HSE06 gives orthorhombic BaAgSnSb (space group Cmcm, No. 63) a calculated electronic band gap of 0.0 eV.

PBEsol predicts that tetragonal Mg2Sc2Ag3Zn (space group P-4m2, No. 115) has a calculated electronic band gap of 0.0 eV.

WC gives monoclinic ScAlN2 (space group C2/m, No. 12) (+2% uniaxial strain along [100]) a calculated electronic band gap of 0.6 eV.

HSE06+D3(BJ) predicts that monoclinic Hf2Sn2Se3S5 (space group Cm, No. 8) has a calculated electronic band gap of 1.5 eV.

PBEsol predicts that monoclinic HgSbO2I (space group P2_1/m, No. 11) (remark: doubtful) has a calculated electronic band gap of 1.5 eV.

HSE06 gives triclinic ZrTiSe4 (space group P-1, No. 2) (remark: doubtful: this method may have relaxed the cell to another structure than the given one) a calculated electronic band gap of 1.0 eV.

PBEsol+SOC predicts that tetragonal Hf2TiSb (space group P4/mmm, No. 123) has a calculated electronic band gap of 0.0 eV.

PBEsol+SOC predicts that orthorhombic MnPt3O6 (space group Cmmm, No. 65) (remark: not the ground state) has a calculated electronic band gap of 0.0 eV.

r²SCAN gives MgCd3S2Se2 (space group Pm) a calculated electronic band gap of 1.6 eV.

HSE06 gives tetragonal CdZn5Se6 (space group P-4m2, No. 115) a calculated electronic band gap of 2.2 eV. Experimentally, CdZn5Se6 (alloy, F-43m) has a band gap of 2.43 eV (295 K, free-exciton photoluminescence).

LDA (VWN) gives orthorhombic FeCo2In2Ga2 (space group Fmmm, No. 69) a calculated electronic band gap of 0.0 eV.

r²SCAN-L predicts that trigonal PdAuIn2 (space group P-3m1, No. 164) (+3% biaxial strain in the (0001) plane, other dimensions held) has a calculated electronic band gap of 0.0 eV.

DD-r²SCANH predicts that monoclinic Zn2CdC3N6 (space group C2/m, No. 12) has a calculated electronic band gap of 4.4 eV.

HSE06 predicts that CaGe2O5 (space group P-1) (+1% biaxial strain in the (100) plane) has a calculated electronic band gap of 4.4 eV.

HSE06 gives rhombohedral Ni2PdCu3P6 (space group R-3, No. 148) a calculated electronic band gap of 0.0 eV.

GLLB-SC predicts that chalcopyrite copper aluminum sulfide (-3% biaxial strain in the (110) plane) has a calculated electronic band gap of 3.6 eV. When unstrained CuAlS2 (I-42d) is measured, the band gap is 3.49 eV (300 K, optical).

N12-SX predicts that triclinic CsVOBrCl3 (space group P1, No. 1) (-1% biaxial strain in the (100) plane) has a calculated electronic band gap of 2.2 eV.

B3PW91 gives rhombohedral CdInAsS (space group R3m, No. 160) (+1.5% uniaxial strain along [0001]) a calculated electronic band gap of 1.0 eV.

LDA+U+SOC predicts that hexagonal LuSH (space group P6_3/mmc, No. 194) has a calculated electronic band gap of 1.6 eV.

r²SCAN-L predicts that hexagonal Ta4Nb3 (space group P6/mmm, No. 191) (-3.6% biaxial strain in the (0001) plane, other dimensions held) has a calculated electronic band gap of 0.0 eV.

HISS gives tetragonal TiPt2Cu (space group I4/mmm, No. 139) a calculated electronic band gap of 0.0 eV.

r²SCAN predicts that cubic Mn2CoGe (space group F-43m, No. 216) (-1.5% uniaxial strain along [001]) has a calculated electronic band gap of 0.0 eV.

HSE06 gives orthorhombic CoAuIn (space group Imma, No. 74) a calculated electronic band gap of 0.0 eV.

HSE06 gives orthorhombic In3AlAs2Sb2 (space group Cmm2, No. 35) (+1% uniaxial strain along [010]) a calculated electronic band gap of 0.5 eV.

DSH predicts that monoclinic Te4Sb3AsCl4 (space group Cm, No. 8) has a calculated electronic band gap of 1.2 eV.

HSE12s gives Pt2Al3 (space group P-3m1) a calculated electronic band gap of 0.0 eV.

HSE06 gives monoclinic Mg2HfO4 (space group C2/m, No. 12) a calculated electronic band gap of 5.5 eV.

OFR2 gives trigonal Pb7Ge4Si (space group P3m1, No. 156) (on the lattice of Sn7Ge4Si) a calculated electronic band gap of 0.0 eV.

AM05 predicts that trigonal Pb2GeSn (space group P3m1, No. 156) has a calculated electronic band gap of 0.0 eV.

HISS gives orthorhombic PbSnO3 (lead metastannate) (space group Cmcm, No. 63) a calculated electronic band gap of 3.8 eV. In the lab, PbSnO3 (Fd-3m) shows a band gap of 2.8 eV (powder, UV-vis diffuse reflectance).

AM05 predicts that 9R-barium ruthenate (+5.4% shear strain between [1-100] and [11-20]) has a calculated electronic band gap of 0.0 eV.

LDA gives Pd2Fe7 (space group P-31m) (on the lattice of Co2Fe7) a calculated electronic band gap of 0.0 eV.